Calculated properties

At the r2SCAN+rVV10 level, Ni2NaS3 (R-3m) shows a calculated least direct gap of 0.63 eV.

At the HSE06 level, BaIBr (Pnma) shows a calculated least direct gap of 4.50 eV, a density of 5.02 g/cm³ and an energy above competing phases of -21 meV/atom. When it is measured, the optical gap is 5.35 eV (exciton peak in VUV luminescence excitation spectrum). When BaIBr (Pnma) is measured, the density is 5.2 g/cm³ (single crystal, Eu-doped).

According to PBE, EuBrCl (Pnma) has a calculated least direct gap of 0.98 eV.

According to HSE06, Mo3Sn2O8 (P3m1) has a calculated least direct gap of 2.19 eV.

According to HSE06, NbTaNa2O6 (P21) has a calculated least direct gap of 3.92 eV.

According to HSE06, Tl4BaSI4 (I4/mmm) has a calculated least direct gap of 2.56 eV.

At the HSE06 level, Rb3P7 (R3c) shows a calculated least direct gap of 3.04 eV, a density of 2.39 g/cm³ and an energy above competing phases of 8 meV/atom.

At the HSE06 level, Al5Bi2Se8Br5 (P3m1) shows a calculated least direct gap of 0.77 eV.

At the r2SCAN+U level, CrCaO3 (Pnma) shows a calculated least direct gap of 0.81 eV.

According to HSE06, Na3K2Te3 (I4/m) has a calculated least direct gap of 0.81 eV.

At the HSE06 level, PbFr2F4 (Fd-3m) shows a calculated least direct gap of 5.61 eV.

According to HSE06, CdBaNaAs2 (Pmmm) has a calculated least direct gap of 0.33 eV, a density of 5.24 g/cm³ and an energy above competing phases of 74 meV/atom.

According to r2SCAN+U+rVV10, WMnRbBr6 (P-6m2) has a calculated least direct gap of 3.60 eV.

According to HSE06, ClF3 (Imm2) has a calculated least direct gap of 4.41 eV.

According to HSE06, RbMgCO3F (P-6c2) has a calculated least direct gap of 6.92 eV, a density of 3.18 g/cm³ and an energy above competing phases of 10 meV/atom.

According to HSE06, SnRbBr3 (Cmcm) has a calculated least direct gap of 2.80 eV.

According to HSE06, MoScLaO6 (P21212) has a calculated least direct gap of 3.99 eV.

According to r2SCAN+rVV10, VFeCuO5 (C2/c) has a calculated least direct gap of 0.98 eV.

According to HSE06, MnBeKF6 (C2/c) has a calculated least direct gap of 4.79 eV and a density of 2.83 g/cm³.

At the HSE06 level, BaS·2H2O (P4mm) shows a calculated least direct gap of 4.78 eV.

According to HSE06, VNaK2O4 (I-4) has a calculated least direct gap of 5.53 eV.

According to HSE06, PbPtF4 (I4/mcm) has a calculated least direct gap of 3.68 eV.

According to PBE, K3Sb4As3 (P-3) has a calculated least direct gap of 1.33 eV.

At the PBE level, BeNa2B2O5 (C2/c) shows a calculated least direct gap of 4.72 eV.